Computed values

Q: What does DFT-PBE give for ScCo₆As₄ (No. 187)?
A: The V/N is 13.0 Å³ per atom.

Q: What does mBJ give for ordered Cd₀.₅Zn₀.₅S (No. 160) ((0001)-plane biaxial strain: -3%)?
A: The calculated lowest direct bandgap is 2.723 eV.

In the lab, ZnS (16-layer polytype, P63mc) shows a volume of 19.78 Å³/atom (diffraction).
Q: What does PET-MAD-S 1.6 (machine-learned potential) give for ZnS (No. 194)?
A: The V/N is 16.4 Å³ per atom.

Q: What does MACE-MPA-0 (machine-learned potential) give for ordered AgIn₀.₅Ga₀.₅O₂ (No. 10)?
A: The formation energy from the elements is -1.25 eV per atom.

Experiment gives unstrained Ge (4-layer polytype, P63/mmc) a highest zone-centre phonon of 299 cm⁻¹ (powder, Raman).
Q: What does PET-MAD-S 1.6 (machine-learned potential) give for 2H-Ge (+1% [11-20] uniaxial strain) (remark: without LO-TO splitting)?
A: The highest phonon wavenumber at q = 0 (without LO–TO splitting) is 289 cm^-1.

Task: estimate the PBE+U result for Na4Li2Mn3O6 (C2/c).
Answer: net spin moment 0.00 μ_B/atom

Task: estimate the DFT-PBEsol result for Fe₃NiB₂ (No. 42) ((001)-plane biaxial strain: -2%).
Answer: net spin moment 0.84 μ_B/atom

Q: What does DFT-PBEsol give for ordered In₀.₂₅Al₀.₇₅As (No. 38) (fixed GaAl₃As₄ cell)?
A: The calculated lowest direct bandgap is 1.146 eV.

Experimentally, AlCu (η, C2/m) has a density of 5.31 g/cm³.
Task: estimate the DFT-PBEsol result for AlCu (R-3m).
Answer: lattice parameter a 2.749 angstrom, unit-cell parameter c 12.21 angstrom, ρ 5.641 g/cm3 and mean nearest-neighbor separation 2.581 angstrom

Task: estimate the DFT-PBEsol result for AgCuAl₃ (No. 156) ((0001)-plane biaxial strain: -2.4%).
Answer: lattice parameter a 4.128 angstrom, unit-cell parameter c 15.81 angstrom, ρ 5.388 g/cm3, mean nearest-neighbor separation 2.508 angstrom, shortest center-to-vertex distance in the Al coordination polyhedron 2.452 angstrom and distance from Al to its farthest first-shell neighbor 3.207 angstrom

Experimentally, unstrained C (diamond, Fd-3m) has a highest zone-centre phonon of 1332 cm⁻¹ (single crystal, Raman).
Task: estimate the DFT (LDA) result for C (No. 227) ((001)-plane biaxial strain: -1%) (remark: without LO-TO splitting).
Answer: highest phonon wavenumber at q = 0 (without LO–TO splitting) 1361 cm^-1

Q: What does DFT-r2SCAN give for FePd (No. 221) (at 3 gigapascals) (remark: not the ground state)?
A: The calculated energy band gap is 0.00 eV.